Computed values

## Pd₂Co₃Fe (11-20) (space group P-3m1), thickness t = 7.8 Å
HSE06 results
remark: doubtful: it includes the strain energy of another functional's geometry
E_surf: 1.6 J m⁻²

## GaRhY (space group Pnma), V_Ga⁰, cell size N_atoms = 24
HSE06 results
density of states within about 0.4 eV of the Fermi energy: 0.486 states/eV per atom

## Cd4Sn3GeAs8 (space group I-4m2)
PBEsol results
atomic volume: 27 Å^3/atom

## AlIn₅As₂P₂Sb₂ (space group Pm)
r2SCAN results
ΔE_mix vs. Pm In₅AlP₄Sb₂ and Pm In₅AlAs₄Sb₂: 2.292 meV per atom

## MnKF₃ (space group Pnma), Ni_Mn, site fraction 1/8
r2SCAN+rVV10 results
remark: not the ground state; doubtful: it includes the strain energy of another functional's geometry
energy of substitution: 1.9 eV

## Zr4Ru7Si6 (space group Im-3m), neutral Ru vacancy (12-fold site), 34-atom cell, from the pure elements
r2SCAN+D3(BJ) results
formation energy: 2.1 eV

## PtMn₃Nb₂ (space group R-3m)
HSE06 results
density of states within about 0.4 eV of the Fermi energy: 0.556 states/eV per atom

## scheelite NbYO₄ (101), thickness t = 14.0 Å
r2SCAN results
E_surf: 1.2 J m⁻²

## IrPTe (001) (space group P2₁3), thickness t = 12.0 Å
SG4 results
conduction band minimum below the vacuum level: 4.5 eV

## orthorhombic W₂C, P_C, 12.5% P-doped
PBEsol results
density of states within about 0.4 eV of the Fermi energy: 0.512 states/eV per atom

## BaCaCuBiO5 (space group P4mm), neutral Ca vacancy, 36-atom cell
HSE06 results
remark: doubtful
electron spin polarization in an energy window around E_F: 28.58 %
total spin magnetic moment of the cell: 3.443 Bohr magnetons
maximum local spin moment: 0.692 Bohr magnetons

## ScLaP (space group I4/mmm)
PBEsol results
ΔE_f: -1.1 eV/atom

## CrBO₄ (100) (space group I-4), thickness t = 4.6 Å
MS1 results
total magnetic moment per atom: 0.2 Bohr magnetons per atom

## FeRhS4 (space group P21/c), (001) surface, 11.0 Å film
r2SCAN results
average nearest-neighbour interatomic distance: 2.199 Å
geometric slab thickness excluding atomic radii: 9.672 Å
closest atom–atom distance: 2.151 Å

## CaCo3Ga2 (space group P6/mmm), Sr substituting for Ca, 1 in 6
r2SCAN results
density of states within about 0.4 eV of the Fermi energy: 0.635 states/eV per atom
electron spin polarization in an energy window around E_F: -44.30 %
total spin magnetic moment of the cell: 26.12 Bohr magnetons
maximum local spin moment: 1.722 Bohr magnetons

## Sn₄FeMn (space group I422)
HISS results
density of states within about 0.2 eV of the Fermi energy: 0.350 states/eV per atom
electron spin polarization in an energy window around E_F: -15.98 %
maximum local spin moment: 3.849 Bohr magnetons

## Co₂Ge₃O₈ (100) (space group C2/m), thickness t = 14.3 Å
r2SCAN results
maximum local spin moment: 2.595 Bohr magnetons

## PbSe₂ (space group I4/mcm), Mn_Pb, site fraction 1/8
BLYP results
remark: doubtful: it includes the strain energy of another functional's geometry
energy of substitution: 0.9 eV

## HfSe (space group I41md), Bi substituting for Hf, 1 in 18
PBEsol results
energy of substitution: 4.0 eV

## LuAgTe2 (space group P-421m), (100) surface, 13.7 Å film
WC results
conduction band minimum below the vacuum level: 4.4 eV

## Ta₂LaN₄ (space group Cmcm), V_N⁰ (next to 2 Ta), 42-site supercell, all Δμ = 0 relative to the elemental phases
MACE-MPA-0 (machine-learned potential) results
formation energy: 2.7 eV

## ZnLa₂BaO₅ (space group I4/mcm), Cd_Zn, site fraction 1/4
r2SCAN results
computed largest spacing between adjacent energy levels near the Fermi level: 3.471 eV
computed electronic gap between occupied and empty levels: 3.471 eV
expt.: ZnLa2BaO5 (I4/mcm): optical gap = 4.7 eV (roughly, from a Tauc plot for an indirect gap, at an unstated temperature, by diffuse reflectance, on a powder)

## Rb₃KCl₈F₄ (space group I4/mmm)
HSE12 results
computed band gap: 4.7 eV

## GaAlAu₆Sr₄ (space group Fmm2)
PET-OMAD-S (machine-learned potential) results
highest Γ-point phonon frequency of the simulation cell: 302.4 cm-1

## SnHgAg₂Se₂Te₂ (space group Fmm2), Bi_Hg, site fraction 1/4
HSE06 results
energy of substitution: 0.8 eV

## ZrSc₂Ba₃O₉ (space group P-3m1)
TM results
density of states within about 0.4 eV of the Fermi energy: 0.804 states/eV per atom

## Pd₂SrP₄ (space group I4/mmm)
r2SCAN results
atomic volume: 19 Å^3/atom

## Cu₃RuY₄, thin (110)-oriented layer, ~7 Å thick
EV93 results
density of states within about 0.2 eV of the Fermi energy: 0.810 states/eV per atom

## Al2CS (space group I-42d)
HSE06 results
computed E_g^dir: 2.516 eV
reciprocal of the direction-averaged inverse hole effective mass: 0.496 m0

## Sn₈Co (space group P-62m)
PET-OMat-S (machine-learned potential) results
ΔE_f: 0.0 eV/atom

## CuTiHf (110) (space group P4/nmm), thickness t = 8.6 Å
HSE06 results
density of states within about 0.2 eV of the Fermi energy: 0.805 states/eV per atom

## NiFe₃Mn₃ (space group R3m), V_Fe⁰ (next to 6 Fe, 5 Mn and 3 Ni), cell size N_atoms = 28
r2SCAN results
remark: doubtful: the cell may not be fully relaxed
average displacement of first-nearest-neighbor atoms away from the defect site: -0.085 Å
maximum host-atom displacement Δr_max: 0.619 Å